PET-OMat-S (machine-learned potential) predicts that Co₂Ge in Pnma has a mean atomic volume of 11.6 Å^3/atom.

r2SCAN gives Ni5PdAgBi in Amm2 a mean atomic volume of 13.5 Å^3/atom.

rev-vdW-DF2 predicts that Cd₂HgO₃ in Cc has a mean atomic volume of 14.3 Å^3/atom.

r2SCAN+D3(BJ) gives V2Pt3Se5Te5 in Cm a mean atomic volume of 23.1 Å^3/atom.

HSE06 gives RbAg₂AuSe₂ in C2/m a mean atomic volume of 33.0 Å^3/atom.

PBEsol gives TiCu₄ in I4/m a mean atomic volume of 12.1 Å^3/atom.

r2SCAN gives Sc₂SiO₅ in I4₁/amd a mean atomic volume of 12.5 Å^3/atom.

r2SCAN gives InYGa in P6̄2m a mean atomic volume of 22.9 Å^3/atom.

LDA predicts that HgCd₂SSe₂ in P1 has a mean atomic volume of 26.6 Å^3/atom.

r2SCAN predicts that Sr₆AsP₂At₃ in C2/m has a mean atomic volume of 36.6 Å^3/atom.

PET-OMat-S+D3(BJ) (machine-learned potential) predicts that Ba₃Zn₂NiO₆ in C2 has a mean atomic volume of 17.1 Å^3/atom.

LDA gives Ti₃TlC in Pm3̄m a mean atomic volume of 14.5 Å^3/atom.

r2SCAN predicts that Y₂Hf₃TiRh₆ in I4mm has a mean atomic volume of 17.8 Å^3/atom.

PBEsol predicts that CsRbBi₂H₂ in P1 has a mean atomic volume of 33.5 Å^3/atom.

PBEsol predicts that CuPt₂NiAl₄ in Pmmm has a mean atomic volume of 13.3 Å^3/atom.

PBEsol gives KGdTe₄ in P4/nbm a mean atomic volume of 33.2 Å^3/atom. In the lab, KGdTe4 (P4/nbm) shows a volume of 33.85 Å³/atom (diffraction).

MS-PBEl gives CdHg3Te4 in Amm2 a mean atomic volume of 37.4 Å^3/atom.

r2SCAN gives Cs₄N₆BrCl in Cmmm a mean atomic volume of 27.1 Å^3/atom.

r2SCAN gives TaV₄S₈ in C2/m a mean atomic volume of 17.9 Å^3/atom.

HSE06 gives InAsF₆ in R3̄ a mean atomic volume of 16.9 Å^3/atom.

PET-OMat-S (machine-learned potential) gives Li₂BaSiSTe₃ in Cm a mean atomic volume of 30.1 Å^3/atom.

HSE06 predicts that MgHgZnS₃ in Imm2 has a mean atomic volume of 22.8 Å^3/atom.

r2SCAN predicts that BaSrMg₂Co₂Ga₄ in P4/mmm has a mean atomic volume of 21.0 Å^3/atom.

PBEsol gives WPtNi in I4mm a mean atomic volume of 13.6 Å^3/atom.

PBEsol gives Tl2ZnSiTe4 in I-42m a mean atomic volume of 29.1 Å^3/atom.

PBEsol gives Ga₃Al₂N₂As₃ in R3m a mean atomic volume of 17.6 Å^3/atom.

PET-OMAD-S (machine-learned potential) gives Mg₄Rh₅Zn in P4/mmm a mean atomic volume of 14.3 Å^3/atom.

r2SCAN+SOC gives HfZn₈ in I4/mmm a mean atomic volume of 14.9 Å^3/atom.

r2SCAN+D3(BJ)+SOC gives ScIn₃AlN₅ in Imm2 a mean atomic volume of 14.1 Å^3/atom.

LDA predicts that Cs₂MgCl₄ in I4/mmm has a mean atomic volume of 28.8 Å^3/atom. Measurements on Cs2MgCl4 (Pnma) find a volume of 34.72 Å³/atom (diffraction).

PBEsol predicts that VCo₂B₄ in Immm has a mean atomic volume of 7.6 Å^3/atom.

PET-OMAD-S (machine-learned potential) gives Mo₄BSi in P4/mcc a mean atomic volume of 13.0 Å^3/atom.